First-principles data

[WC] Hg2Zn2S3Se (P3m1): calculated electronic band gap = 0.00 eV
[LDA] YAl2N3 (Immm): calculated direct gap Eg,dir = 1.878 eV
[LDA] Ga2AlP3 (Cm) (remark: doubtful: it includes the strain energy of another functional's geometry): energy relative to the Imm2 ordering = -0.171 meV per atom
[MACE-MPA-0 (machine-learned potential)] CsTe2O6 (Fd-3m): V/N = 16.4 Å3/atom [observed: volume = 15.27 Å³/atom (233 K, diffraction)]